Relaxed structures from a DFT study of interstitial Mo in GeO2 (P3121)

They can include metastable forms and reference structures, such as a clean host or a free molecule. Learned potentials proposed many of the starting structures, and made any amorphous part.

A periodic cell (Ge54MoO108, atomic moments summing to 1.8 μB), relaxed in r2SCAN:
163
Lattice="7.4813 -4.3193 -11.3487 0 8.6387 -11.3487 7.4813 4.3193 11.3487" pbc="T T T"
O 8.054 2.508 -17.418
Ge 6.361 2.314 -16.994
O 5.699 3.884 -16.562
O 8.607 5.638 -15.629
O 3.786 5.624 -15.496
Ge 9.635 4.273 -15.195
Ge 7.184 -0.069 -15.123
Ge 4.79 4.233 -15.093
O 8.629 2.918 -14.698
O 11.11 7.229 -14.684
O 5.99 4.393 -13.799
O 10.662 4.59 -13.794
O 8.172 0.329 -13.711
Ge 8.808 1.911 -13.262
Ge 11.302 6.148 -13.296
Mo 5.396 8.084 -12.754
O 5.474 1.645 -12.675
Ge 6.234 5.713 -12.642
O 2.849 5.869 -12.591
O 8.003 5.829 -12.453
O 7.987 2.672 -11.889
O 10.559 6.857 -11.875
Ge 11.31 2.373 -11.364
Ge 6.325 2.463 -11.375
Ge 13.694 6.66 -11.359
Ge 3.695 6.925 -11.399
Ge 8.664 -1.862 -11.301
O 6.372 8.449 -11.303
Ge 8.94 6.709 -11.213
O 5.719 4.14 -11.01
O 8.021 -0.276 -10.884
O 10.7 3.953 -10.887
O 13.075 8.24 -10.892
O 2.723 8.351 -10.902
O 8.712 8.325 -10.572
O 11.141 1.365 -9.922
O 6.147 1.536 -9.885
O 13.549 5.611 -9.941
O 3.701 5.871 -9.944
O 8.462 -2.801 -9.82
O 8.738 5.658 -9.8
Ge 7.254 8.704 -9.579
Ge 4.718 4.52 -9.514
Ge 7.104 0.119 -9.421
Ge 9.76 4.291 -9.428
Ge 12.136 8.639 -9.449
Ge 1.956 8.743 -9.382
O 3.722 3.141 -9.054
O 8.71 2.953 -8.988
O 6.253 7.34 -9.011
O 6.046 -1.191 -8.91
O 11.152 7.28 -8.929
O 0.95 7.408 -8.836
O 3.333 0.481 -8.124
O 5.788 4.762 -8.141
O 3.138 9.04 -8.101
O 13.214 9.041 -8.112
O 8.18 0.389 -8.05
O 10.795 4.614 -8.032
O 8.141 9.008 -8.019
Ge 3.907 2.071 -7.653
Ge 6.321 -2.347 -7.596
Ge 8.872 1.932 -7.562
Ge 1.325 6.251 -7.558
Ge 6.416 6.329 -7.594
Ge 11.375 6.206 -7.547
O 7.991 -2.623 -7.101
O 10.531 1.642 -7.057
O 5.571 1.824 -7.138
O 3.026 6.037 -7.148
O 13.059 5.978 -7.084
O 8.037 5.972 -7.019
O 10.506 10.246 -6.978
O 10.467 -1.67 -6.178
O 13.038 2.56 -6.151
O 3.051 2.685 -6.23
O 8.067 2.698 -6.186
O 5.525 6.994 -6.213
O 5.545 -1.741 -6.128
O 10.561 6.888 -6.135
Ge 3.848 6.745 -5.753
Ge 8.804 -1.949 -5.686
Ge 11.363 2.34 -5.664
Ge 1.409 2.364 -5.678
Ge 6.379 2.512 -5.731
Ge 8.881 6.688 -5.652
Ge 3.888 -2.018 -5.608
O 3.158 8.293 -5.27
O 3.236 -0.443 -5.157
O 8.169 -0.371 -5.226
O 0.726 3.906 -5.173
O 10.761 3.922 -5.179
O 5.696 4.059 -5.246
O 8.243 8.252 -5.164
O 11.138 1.289 -4.259
O 6.176 1.471 -4.326
O 13.605 5.574 -4.251
O 3.645 5.713 -4.326
O 6.126 9.922 -4.292
O 1.281 1.338 -4.236
O 8.696 5.628 -4.248
Ge 7.112 0.039 -3.89
Ge 2.232 -0.066 -3.77
Ge 12.154 -0.072 -3.795
Ge 9.725 4.279 -3.795
Ge 4.686 4.388 -3.838
Ge 7.157 8.584 -3.812
O 8.679 2.938 -3.351
O 5.938 -1.111 -3.264
O 13.631 2.905 -3.308
O 3.6 3.074 -3.344
O 6.144 7.221 -3.344
O 11.158 7.272 -3.267
O 8.658 11.607 -3.232
O 13.152 0.285 -2.379
O 3.332 0.403 -2.411
O 8.054 0.377 -2.41
O 10.704 4.625 -2.366
O 5.675 4.654 -2.404
O 8.107 8.947 -2.376
Ge 8.781 1.907 -1.924
Ge 13.758 1.86 -1.889
Ge 3.667 2.094 -1.899
Ge 6.331 6.215 -1.903
Ge 11.297 6.203 -1.869
Ge 8.725 10.5 -1.84
O 10.427 1.626 -1.37
O 0.465 1.662 -1.357
O 2.986 5.965 -1.388
O 7.991 5.966 -1.382
O 5.486 10.227 -1.436
O 5.307 1.683 -1.298
O 7.908 2.671 -0.598
O 12.93 2.58 -0.509
O 2.845 2.735 -0.497
O 5.496 6.929 -0.523
O 10.474 6.929 -0.49
O 7.871 11.253 -0.495
Ge 11.259 2.362 0.005
Ge 8.803 6.7 0.007
Ge 6.31 2.389 0.072
O 5.582 3.966 0.396
O 10.652 3.954 0.451
O 8.142 8.265 0.463
O 8.656 5.668 1.434
O 11.137 1.379 1.463
O 6.4 1.66 1.668
Ge 4.691 4.331 1.882
Ge 9.732 4.352 1.91
Ge 7.159 8.635 1.884
O 3.642 3.008 2.373
O 6.166 7.28 2.403
O 8.756 3.015 2.459
O 8.224 9.003 3.245
O 5.754 4.65 3.257
Ge 3.808 1.942 3.775
Ge 8.845 1.886 3.816
Ge 6.381 6.207 3.787
O 5.453 1.642 4.3
O 8.049 5.955 4.299
O 8.002 2.611 5.201
Ge 6.326 2.347 5.656
O 5.698 3.916 6.158

A periodic cell (Ge24MoO48, charge +1, atomic moments summing to 0.9 μB), relaxed in r2SCAN with forces of up to 0.44 eV/Å left:
73
Lattice="-4.9875 -8.6387 0 -9.9751 0 0 0 0 -11.3487" pbc="T T T"
O -12.173 -8.571 -11.158
Ge -3.684 -6.254 -11.213
O -4.648 -4.78 -10.78
O -9.182 -4.851 -10.674
O -1.403 -0.347 -10.748
O -8.897 -7.719 -10.155
O -5.817 -2.215 -10.239
O -11.451 -3.147 -10.095
Mo -4.273 -2.893 -10.075
Ge -6.567 -4.92 -10.027
O -13.812 -7.122 -9.698
Ge -12.808 -8.588 -9.535
Ge -7.454 -8.494 -9.42
Ge -10.322 -4.328 -9.413
O -6.6 -6.61 -9.121
O -11.326 -5.696 -8.98
O -3.448 -1.409 -8.991
O -8.819 -1.3 -8.989
O -4.152 -3.726 -8.299
O -11.673 -8.372 -8.17
O -9.302 -3.869 -8.052
O -6.822 -8.637 -7.732
Ge -11.131 -6.797 -7.608
Ge -8.611 -2.317 -7.568
Ge -6.168 -7.021 -7.401
Ge -3.495 -2.341 -7.401
O -9.432 -6.926 -7.147
O -6.934 -2.611 -7.099
O -4.466 -7.025 -7.026
O -1.875 -2.695 -6.876
O -11.934 -6.11 -6.194
O -6.975 -6.026 -6.196
O -4.455 -1.559 -6.158
O -9.356 -1.593 -6.133
Ge -3.626 -6.259 -5.671
Ge -8.667 -6.233 -5.713
Ge -6.132 -1.904 -5.691
Ge -11.003 -1.836 -5.577
O -4.283 -4.674 -5.273
O -9.259 -4.653 -5.236
O -6.82 -0.369 -5.161
O -1.642 -0.261 -5.067
O -8.853 -7.302 -4.312
O -6.241 -2.963 -4.286
O -13.82 -7.243 -4.218
O -11.21 -2.915 -4.209
Ge -7.768 -8.563 -3.75
Ge -10.158 -4.253 -3.765
Ge -5.183 -4.274 -3.794
Ge -7.87 -0.014 -3.786
O -11.348 -5.498 -3.361
O -6.252 -5.543 -3.185
O -8.926 -1.274 -3.185
O -3.706 -1.342 -3.249
O -4.021 -3.999 -2.485
O -11.825 -8.14 -2.414
O -9.041 -4.003 -2.425
O -6.92 -8.131 -2.263
Ge -3.169 -2.524 -2.047
Ge -11.319 -6.505 -1.937
Ge -6.128 -6.638 -1.821
Ge -8.535 -2.401 -1.836
O -11.41 -2.548 -1.686
O -9.643 -6.848 -1.477
O -6.828 -2.365 -1.501
O -4.523 -6.996 -1.239
Ge -5.918 -0.893 -0.827
O -12.11 -5.723 -0.555
O -7.091 -6.031 -0.392
O -3.507 -2.15 -0.332
O -9.278 -1.958 -0.295
Ge -8.826 -6.436 -0.005
Ge -11.021 -1.959 -0.037

A periodic cell (Ge54MoO108, charge +1, atomic moments summing to 0.9 μB), relaxed in r2SCAN with forces of up to 0.13 eV/Å left:
163
Lattice="7.4813 -4.3193 -11.3487 0 8.6387 -11.3487 7.4813 4.3193 11.3487" pbc="T T T"
O 8.002 2.633 -17.531
Ge 6.34 2.388 -17.001
O 5.704 3.946 -16.49
O 8.588 5.614 -15.75
O 6.137 1.312 -15.614
O 3.635 5.633 -15.61
Ge 9.613 4.279 -15.254
Ge 7.145 -0.025 -15.094
Ge 4.672 4.302 -15.1
O 8.594 2.941 -14.734
O 11.176 7.282 -14.676
O 6.16 7.327 -14.626
O 10.562 4.648 -13.813
O 8.167 0.418 -13.685
O 5.639 4.72 -13.683
Ge 11.234 6.186 -13.307
Ge 8.767 2.042 -13.228
Ge 6.282 6.285 -13.208
O 5.516 1.695 -12.719
O 7.941 5.998 -12.708
O 2.963 5.938 -12.609
O 7.938 2.808 -11.883
O 10.48 6.864 -11.861
O 5.437 7.059 -11.844
Ge 6.301 2.441 -11.319
Ge 11.326 2.353 -11.326
Ge 13.592 6.451 -11.327
Ge 3.812 6.701 -11.268
Ge 8.812 6.66 -11.328
O 7.905 -0.078 -11.054
O 5.626 4.015 -10.881
O 10.729 3.914 -10.797
O 13.108 8.068 -10.817
O 2.948 8.208 -10.841
O 8.22 8.243 -10.841
Ge 0.849 8.299 -10.286
O 11.234 1.168 -10.004
O 13.476 5.426 -9.913
O 8.65 5.617 -9.915
O 6.088 1.502 -9.835
O 3.695 5.715 -9.827
Ge 7.119 0.087 -9.517
Ge 7.196 8.613 -9.456
Ge 4.695 4.321 -9.416
Ge 9.696 4.294 -9.414
Ge 12.103 8.601 -9.445
O 1.044 6.993 -9.064
O 6.097 -1.257 -8.988
O 8.682 2.934 -8.974
O 6.185 7.268 -8.956
O 3.606 3.035 -8.911
O 11.068 7.296 -8.896
O 3.602 9.136 -8.264
O 13.248 9.021 -8.166
O 8.231 0.322 -8.144
O 5.753 4.641 -8.037
O 10.693 4.655 -8.003
O 8.155 9.053 -8.044
Ge 6.333 -2.351 -7.633
Ge 8.858 1.864 -7.577
Ge 1.294 6.146 -7.559
Ge 3.854 1.94 -7.546
Ge 6.363 6.215 -7.546
Ge 11.306 6.226 -7.508
O 8.04 -2.592 -7.227
O 5.534 1.695 -7.088
O 10.535 1.657 -7.069
O 2.968 5.914 -7.067
O 12.996 6.04 -7.065
O 8.032 6 -7.037
O 5.742 10.348 -6.845
O 5.56 -1.772 -6.156
O 8.051 2.563 -6.168
O 5.491 6.908 -6.175
O 10.52 -1.669 -6.142
O 3.088 2.623 -6.101
O 12.989 2.682 -6.095
O 10.508 6.914 -6.092
Ge 8.803 -1.939 -5.778
Ge 3.878 -1.97 -5.675
Ge 6.372 2.364 -5.691
Ge 3.82 6.633 -5.704
Ge 1.438 2.373 -5.553
Ge 11.306 2.38 -5.649
Ge 8.833 6.669 -5.613
O 8.166 -0.389 -5.274
O 3.192 8.231 -5.272
O 3.258 -0.402 -5.166
O 5.788 3.945 -5.169
O 8.184 8.245 -5.154
O 0.769 3.928 -5.069
O 10.63 3.922 -5.145
O 6.149 1.261 -4.328
O 11.137 1.303 -4.261
O 3.681 5.611 -4.264
O 8.62 5.63 -4.204
O 1.315 1.335 -4.13
O 6.28 10.041 -4.092
Ge 7.242 -0.025 -3.807
Ge 4.765 4.312 -3.781
Ge 2.334 -0.032 -3.71
Ge 12.205 0.027 -3.704
Ge 9.652 4.284 -3.717
Ge 7.213 8.596 -3.727
O 6.141 7.29 -3.256
O 11.114 7.294 -3.256
O 3.787 2.938 -3.237
O 8.581 2.987 -3.203
O 13.587 2.986 -3.222
O 8.694 11.686 -3.132
O 8.388 0.267 -2.497
O 3.467 0.275 -2.374
O 13.179 0.357 -2.277
O 5.714 4.678 -2.336
O 10.693 4.664 -2.342
O 8.233 8.938 -2.321
Ge 4.342 1.763 -2.047
Ge 8.842 1.852 -1.866
Ge 6.362 6.237 -1.85
Ge 11.319 6.233 -1.856
O 6.095 1.713 -1.754
Ge 13.822 1.939 -1.797
Ge 8.812 10.511 -1.828
O 10.546 1.691 -1.445
O 8.032 6.022 -1.355
O 2.945 6.053 -1.366
O 5.399 10.127 -1.43
O 0.527 1.836 -1.318
Ge 1.563 3.281 -0.78
O 5.515 6.921 -0.462
O 12.961 2.59 -0.401
O 10.52 6.932 -0.442
O 7.831 11.116 -0.433
O 4.166 2.182 -0.297
O 8.146 2.412 -0.333
Ge 6.386 2.342 -0.083
Ge 11.275 2.37 0.009
Ge 8.851 6.708 0.054
O 10.654 3.931 0.53
O 6.085 3.968 0.584
O 8.208 8.272 0.561
O 1.904 1.935 1.242
O 6.012 1.163 1.255
Mo 3.474 1.324 1.324
O 11.057 1.266 1.381
O 8.652 5.674 1.47
Ge 9.67 4.32 1.939
Ge 4.999 4.385 1.904
Ge 7.167 8.532 1.966
O 6.188 7.142 2.424
O 4.114 2.911 2.469
O 8.595 3.032 2.478
O 10.702 4.69 3.326
O 5.778 4.671 3.447
O 8.081 8.871 3.44
Ge 8.867 1.938 3.828
Ge 6.4 6.249 3.935
Ge 4.086 1.905 4.034
O 10.559 1.667 4.247
O 8.053 5.961 4.443
O 8.206 2.618 5.331
Ge 6.548 2.47 5.883
O 5.822 4.015 6.285

A periodic cell (Ge24MoO48, charge +3, atomic moments summing to 0.8 μB), relaxed in r2SCAN with forces of up to 0.44 eV/Å left:
73
Lattice="-4.9875 -8.6387 0 -9.9751 0 0 0 0 -11.3487" pbc="T T T"
Ge -10.851 -1.92 -11.304
Ge -13.514 -6.257 -11.229
O -12.26 -8.609 -11.054
O -4.32 -4.634 -10.912
O -1.27 -0.318 -10.701
O -9.023 -5.026 -10.514
O -5.83 -2.271 -10.41
O -8.884 -7.864 -10.306
O -11.389 -3.197 -10.151
Mo -4.233 -2.95 -10.249
Ge -6.98 -4.888 -9.88
O -13.826 -7.044 -9.693
Ge -7.435 -8.485 -9.45
Ge -12.917 -8.547 -9.397
Ge -10.307 -4.38 -9.393
O -6.773 -6.59 -9.06
O -3.387 -1.448 -9.134
O -11.361 -5.696 -8.965
O -8.942 -1.252 -8.896
O -4.196 -3.593 -8.455
O -11.701 -8.367 -8.13
O -9.204 -3.89 -8.114
O -1.899 -0.023 -7.737
Ge -11.158 -6.786 -7.572
Ge -8.664 -2.315 -7.499
Ge -3.476 -2.256 -7.495
Ge -6.243 -7.047 -7.349
O -9.45 -6.903 -7.162
O -6.966 -2.573 -7.107
O -4.531 -7.067 -6.997
O -1.914 -2.71 -6.876
O -4.463 -1.498 -6.273
O -11.983 -6.11 -6.182
O -7.009 -5.995 -6.172
O -9.419 -1.676 -6.041
Ge -8.711 -6.182 -5.728
Ge -6.111 -1.871 -5.727
Ge -3.665 -6.307 -5.64
Ge -1.118 -1.855 -5.532
O -4.28 -4.701 -5.268
O -9.375 -4.612 -5.295
O -6.822 -0.353 -5.166
O -1.676 -0.246 -5.065
O -8.871 -7.214 -4.299
O -6.143 -2.881 -4.288
O -13.802 -7.28 -4.165
O -11.345 -2.93 -4.139
Ge -10.266 -4.303 -3.806
Ge -5.099 -4.2 -3.784
Ge -7.862 -0.069 -3.776
Ge -7.75 -8.435 -3.734
O -11.393 -5.603 -3.389
O -8.95 -1.313 -3.185
O -3.705 -1.188 -3.173
O -6.198 -5.396 -3.099
O -9.133 -4.081 -2.457
O -3.898 -3.897 -2.5
O -11.807 -8.289 -2.327
O -6.848 -8.029 -2.271
Ge -3.037 -2.42 -2.121
Ge -11.25 -6.617 -1.982
Ge -8.593 -2.496 -1.906
Ge -6.044 -6.55 -1.799
O -9.561 -6.95 -1.574
O -11.332 -2.41 -1.607
O -6.844 -2.449 -1.575
O -4.428 -6.923 -1.245
Ge -6.224 -1.042 -0.68
O -11.914 -5.858 -0.52
O -7.049 -6.01 -0.363
O -3.584 -2.062 -0.379
O -9.129 -2.094 -0.26
Ge -8.761 -6.547 -0.099

A periodic cell (Ge24MoO48, charge +1, net moment 1 μB), relaxed in HSE06 with forces of up to 0.15 eV/Å left:
73
Lattice="-4.9875 -8.6387 0 -9.9751 0 0 0 0 -11.3487" pbc="T T T"
Ge -8.828 -6.458 -11.332
Ge -3.724 -6.225 -11.243
O -7.141 -0.02 -11.131
O -4.658 -4.778 -10.78
O -1.428 -0.412 -10.753
O -9.22 -4.923 -10.634
O -5.821 -2.253 -10.165
O -8.841 -7.725 -10.149
O -11.377 -3.154 -10.128
Ge -6.59 -4.922 -10.04
Mo -4.301 -2.916 -10.041
O -13.764 -7.121 -9.77
Ge -12.774 -8.554 -9.546
Ge -7.464 -8.57 -9.45
Ge -10.301 -4.315 -9.395
O -6.533 -6.561 -9.164
O -3.437 -1.444 -8.978
O -8.77 -1.233 -8.968
O -11.324 -5.605 -8.884
O -4.123 -3.729 -8.282
O -11.668 -8.283 -8.208
O -9.289 -3.788 -8.089
O -6.853 -8.573 -7.79
Ge -11.156 -6.75 -7.579
Ge -8.603 -2.266 -7.584
Ge -6.184 -6.987 -7.47
Ge -3.507 -2.362 -7.388
O -9.493 -6.908 -7.102
O -6.968 -2.567 -7.067
O -4.517 -6.992 -7.049
O -1.908 -2.649 -6.849
O -7.013 -6.063 -6.258
O -12.004 -6.144 -6.188
O -9.391 -1.592 -6.18
O -4.492 -1.585 -6.199
Ge -8.658 -6.283 -5.708
Ge -3.678 -6.291 -5.691
Ge -6.135 -1.909 -5.682
Ge -10.991 -1.859 -5.577
O -9.23 -4.737 -5.188
O -4.303 -4.734 -5.239
O -6.797 -0.406 -5.112
O -1.644 -0.329 -5.039
O -8.803 -7.365 -4.346
O -13.831 -7.301 -4.282
O -6.185 -2.975 -4.31
O -11.121 -2.944 -4.241
Ge -12.838 -8.635 -3.785
Ge -10.119 -4.272 -3.763
Ge -5.161 -4.269 -3.788
Ge -7.741 -8.596 -3.747
O -11.291 -5.475 -3.298
O -3.67 -1.335 -3.202
O -8.878 -1.242 -3.171
O -6.231 -5.491 -3.149
O -4.007 -3.964 -2.51
O -11.858 -8.081 -2.421
O -9.028 -3.953 -2.449
O -6.916 -8.08 -2.301
Ge -3.199 -2.514 -2.005
Ge -11.315 -6.496 -1.916
Ge -8.519 -2.381 -1.865
Ge -6.163 -6.607 -1.833
O -1.483 -2.497 -1.677
O -6.839 -2.349 -1.515
O -9.674 -6.836 -1.42
O -4.591 -6.954 -1.22
Ge -5.923 -0.914 -0.824
O -12.15 -5.768 -0.564
O -7.132 -6.033 -0.414
O -3.537 -2.235 -0.3
O -9.278 -1.965 -0.344
Ge -10.985 -1.984 -0.054

A periodic cell (Ge24MoO48, charge +1, net moment 1 μB), relaxed in HSE06 with forces of up to 0.25 eV/Å left:
73
Lattice="-4.9875 -8.6387 0 -9.9751 0 0 0 0 -11.3487" pbc="T T T"
Ge -8.83 -6.531 -11.329
Ge -3.804 -6.197 -11.258
O -7.14 -0.051 -11.09
O -4.654 -4.707 -10.835
O -1.435 -0.463 -10.826
O -9.227 -5.004 -10.599
Ge -6.793 -4.579 -10.297
O -8.8 -7.766 -10.119
O -11.342 -3.176 -10.126
Mo -4.192 -2.971 -9.998
O -5.716 -2.286 -10.032
O -13.878 -7.143 -9.815
Ge -12.835 -8.528 -9.54
Ge -2.484 -0.076 -9.502
Ge -10.288 -4.341 -9.363
O -6.633 -5.831 -9.03
O -8.785 -1.244 -8.969
O -3.356 -1.494 -8.878
O -11.35 -5.577 -8.816
O -11.738 -8.251 -8.197
O -4.024 -3.8 -8.243
O -9.23 -3.793 -8.101
O -6.678 -8.308 -8.027
Ge -6.19 -6.68 -7.596
Ge -8.575 -2.261 -7.582
Ge -11.174 -6.75 -7.536
Ge -3.449 -2.458 -7.303
O -9.507 -6.941 -7.085
O -4.528 -6.803 -7.127
O -6.93 -2.547 -7.083
O -1.808 -2.636 -6.862
O -7.011 -6.101 -6.174
O -9.328 -1.59 -6.157
O -12.002 -6.163 -6.127
O -4.448 -1.658 -6.149
Ge -8.663 -6.327 -5.688
Ge -3.703 -6.27 -5.701
Ge -6.118 -1.924 -5.669
Ge -10.926 -1.864 -5.552
O -9.261 -4.786 -5.172
O -4.274 -4.708 -5.19
O -6.74 -0.401 -5.108
O -1.69 -0.367 -5.089
O -13.88 -7.358 -4.351
O -8.834 -7.418 -4.332
O -6.22 -2.991 -4.303
O -11.088 -2.95 -4.228
Ge -5.196 -4.283 -3.767
Ge -7.848 -0.001 -3.82
Ge -2.771 -0.016 -3.771
Ge -10.117 -4.3 -3.739
O -11.317 -5.463 -3.249
O -6.273 -5.522 -3.181
O -3.674 -1.391 -3.189
O -8.843 -1.287 -3.223
O -4.077 -3.988 -2.455
O -6.883 -8.158 -2.351
O -11.912 -8.081 -2.421
O -8.994 -3.984 -2.449
Ge -3.215 -2.56 -1.978
Ge -6.195 -6.656 -1.879
Ge -11.362 -6.51 -1.886
Ge -8.487 -2.4 -1.898
O -11.467 -2.622 -1.682
O -6.816 -2.354 -1.501
O -9.732 -6.897 -1.384
O -4.611 -6.937 -1.264
Ge -5.917 -0.924 -0.782
O -7.176 -6.116 -0.479
O -12.19 -5.796 -0.526
O -9.269 -1.987 -0.387
O -3.505 -2.22 -0.272
Ge -10.972 -2.047 -0.094

A periodic cell (Ge24MoO48, charge +1, net moment 1 μB), relaxed in DD-RSH-CAM with forces of up to 0.19 eV/Å left:
73
Lattice="-4.9875 -8.6387 0 -9.9751 0 0 0 0 -11.3487" pbc="T T T"
Ge -8.82 -6.538 -11.321
Ge -3.819 -6.186 -11.253
O -7.127 -0.075 -11.072
O -4.651 -4.721 -10.794
O -1.443 -0.541 -10.81
O -9.21 -5.064 -10.536
Ge -6.768 -4.613 -10.259
O -8.739 -7.789 -10.163
O -11.305 -3.216 -10.18
O -5.691 -2.297 -10.054
Mo -4.196 -2.976 -10.013
O -13.844 -7.143 -9.839
Ge -12.819 -8.506 -9.543
Ge -2.479 -0.112 -9.519
Ge -10.268 -4.337 -9.373
O -6.6 -5.833 -9.018
O -3.338 -1.514 -8.901
O -8.742 -1.193 -8.94
O -11.324 -5.52 -8.768
O -4.022 -3.769 -8.26
O -11.731 -8.18 -8.237
O -9.233 -3.722 -8.158
O -6.701 -8.294 -8.073
Ge -6.214 -6.704 -7.604
Ge -8.585 -2.232 -7.589
Ge -11.191 -6.715 -7.537
Ge -3.474 -2.439 -7.331
O -9.558 -6.909 -7.054
O -4.583 -6.813 -7.099
O -6.977 -2.507 -7.044
O -1.876 -2.629 -6.824
O -12.06 -6.186 -6.16
O -7.063 -6.145 -6.221
O -4.492 -1.679 -6.199
O -9.391 -1.62 -6.197
Ge -8.679 -6.353 -5.685
Ge -3.73 -6.296 -5.706
Ge -6.126 -1.927 -5.663
Ge -10.948 -1.894 -5.555
O -4.295 -4.765 -5.173
O -9.261 -4.846 -5.125
O -6.753 -0.441 -5.073
O -1.689 -0.42 -5.065
O -8.795 -7.46 -4.369
O -13.842 -7.373 -4.368
O -6.163 -3 -4.326
O -11.033 -2.967 -4.241
Ge -12.814 -8.624 -3.804
Ge -5.171 -4.28 -3.77
Ge -2.742 -0.018 -3.77
Ge -10.097 -4.304 -3.728
O -11.264 -5.447 -3.198
O -3.617 -1.367 -3.158
O -8.796 -1.26 -3.199
O -6.225 -5.488 -3.142
O -8.985 -3.929 -2.474
O -4.051 -3.944 -2.501
O -6.869 -8.098 -2.394
O -11.92 -8.039 -2.429
Ge -3.211 -2.547 -1.973
Ge -6.214 -6.625 -1.869
Ge -11.369 -6.502 -1.87
Ge -8.48 -2.378 -1.905
O -1.51 -2.601 -1.677
O -6.838 -2.317 -1.477
O -9.777 -6.864 -1.32
O -4.669 -6.9 -1.213
Ge -5.934 -0.932 -0.756
O -12.237 -5.814 -0.551
O -7.201 -6.112 -0.493
O -9.28 -2.003 -0.419
O -3.522 -2.279 -0.288
Ge -10.954 -2.075 -0.112

A periodic cell (Ge24MoO48, charge +1, atomic moments summing to 0.9 μB), relaxed in r2SCAN with forces of up to 0.17 eV/Å left:
73
Lattice="-4.9875 -8.6387 0 -9.9751 0 0 0 0 -11.3487" pbc="T T T"
Ge -8.836 -6.532 -11.339
Ge -3.795 -6.2 -11.245
O -7.152 -0.005 -11.12
O -4.666 -4.686 -10.857
O -1.426 -0.402 -10.821
O -9.231 -4.956 -10.653
Ge -6.801 -4.561 -10.326
O -8.861 -7.76 -10.089
O -11.396 -3.153 -10.082
O -5.733 -2.251 -10.052
Mo -4.202 -2.953 -10.001
O -13.919 -7.143 -9.775
Ge -12.85 -8.549 -9.537
Ge -2.494 -0.045 -9.467
Ge -10.306 -4.351 -9.366
O -6.66 -5.861 -9.067
O -8.822 -1.295 -9
O -11.376 -5.631 -8.861
O -3.38 -1.488 -8.864
O -11.744 -8.317 -8.158
O -4.041 -3.824 -8.242
O -9.212 -3.865 -8.074
O -6.656 -8.324 -7.969
Ge -6.155 -6.66 -7.597
Ge -8.557 -2.297 -7.582
Ge -11.153 -6.784 -7.535
Ge -3.433 -2.47 -7.289
O -9.448 -6.952 -7.124
O -4.464 -6.801 -7.143
O -6.877 -2.585 -7.118
O -1.75 -2.658 -6.904
O -11.938 -6.136 -6.095
O -6.953 -6.042 -6.145
O -9.271 -1.579 -6.125
O -4.405 -1.631 -6.1
Ge -8.639 -6.286 -5.698
Ge -3.668 -6.236 -5.686
Ge -6.109 -1.914 -5.673
Ge -10.909 -1.846 -5.554
O -9.266 -4.72 -5.211
O -4.26 -4.639 -5.215
O -6.743 -0.357 -5.146
O -1.69 -0.321 -5.121
O -8.864 -7.372 -4.313
O -13.901 -7.32 -4.308
O -6.277 -2.971 -4.273
O -11.153 -2.935 -4.211
Ge -5.22 -4.278 -3.763
Ge -7.868 -0.013 -3.825
Ge -2.798 -0.012 -3.781
Ge -10.148 -4.3 -3.742
O -11.374 -5.491 -3.293
O -6.311 -5.556 -3.216
O -3.726 -1.412 -3.227
O -8.883 -1.322 -3.243
O -11.902 -8.141 -2.4
O -9.012 -4.038 -2.417
O -4.092 -4.033 -2.418
O -6.901 -8.213 -2.316
Ge -3.214 -2.57 -1.989
Ge -6.184 -6.684 -1.88
Ge -11.371 -6.527 -1.89
Ge -8.493 -2.425 -1.882
O -11.442 -2.645 -1.692
O -6.794 -2.394 -1.495
O -9.703 -6.923 -1.439
O -4.563 -6.965 -1.293
Ge -5.91 -0.917 -0.799
O -7.15 -6.108 -0.459
O -12.154 -5.766 -0.498
O -3.48 -2.172 -0.264
O -9.256 -1.977 -0.348
Ge -10.991 -2.024 -0.078
